Calculated properties

compound  space group  case  theory  remark  result  observed
La2Pd3IrGa4  P4mm  -  PET-MAD-S 1.6 (machine-learned potential)  -  elastic constant C44 24.56 GPa; Poisson's ratio (Hill average) 0.426; longitudinal speed of sound in a polycrystal 3.687 km/s; transverse speed of sound in a polycrystal 1.326 km/s; elastic Debye temperature 166.8 K  -
GeSi3O8  C2/m  +2% biaxial strain in the (100) plane  PET-OMAD-S (machine-learned potential)  -  volume 8.4 Å³ per atom  -
VTiMoNbO8  Cm, #8  -  MACE-MPA-0 (machine-learned potential)  -  volume 13.5 Å³ per atom  -
wurtzite ZnTe  P63mc, #186  -  revPBE+D3(BJ)  without LO-TO splitting  highest zone-center phonon frequency 202 cm⁻¹  ZnTe (zinc blende, F-43m): highest zone-centre phonon = 177 cm⁻¹ (single crystal, 300 K, off-resonance Raman)
zinc-blende SnGe  -  -  DFT (PBEsol)  without LO-TO splitting  highest zone-center phonon frequency 230 cm⁻¹  -
La2Cu2Ag  P4/mbm  -  MACE-MPA-0 (machine-learned potential)  -  shear modulus (Hill average) 18.92 GPa; Young's modulus (Hill average) 50.86 GPa; elastic constant C11 70.03 GPa; elastic constant C12 42.55 GPa; elastic constant C13 46.96 GPa; elastic constant C33 76.15 GPa  -
ZrS2  Fm-3m  -  DFT (PBEsol)  doubtful  density of states within about 0.2 eV of the Fermi level 0.193 states/eV per atom  -
AlAuMn2  Pmmm, #47  +1.5% biaxial (001) strain at constant perpendicular cell length  DFT-LDA  -  density of states within about 0.2 eV of the Fermi level 0.904 states/eV per atom; mean Fermi velocity 2.852 10⁵ m/s; spin polarisation near the Fermi level -42.04 %; largest spin moment on one atom 2.797 μB  -
AlPtW3Nb3  R3, #146  -  SCAN  -  density of states within about 0.2 eV of the Fermi level 1.115 states/eV per atom  -
PdPt2Te3  Cmc21  +2% biaxial strain in the (001) plane  DFT (PBE)  -  lattice constant a 4.342 Å; lattice constant b 22.68 Å; lattice constant c 5.584 Å; density 10.62 g/cm³; mean distance to the nearest neighbour 2.807 Å; shortest distance from Pd to its first shell of neighbours 2.789 Å  -
Fe2BaGeO6  Cc, #9  -  DFT (r2SCAN)  -  largest spin moment on one atom 4.060 μB  -
Zr2SrBaO6  P4/mmm, #123  -  DFT (PBEsol)  -  theoretical band gap 3.14 eV  -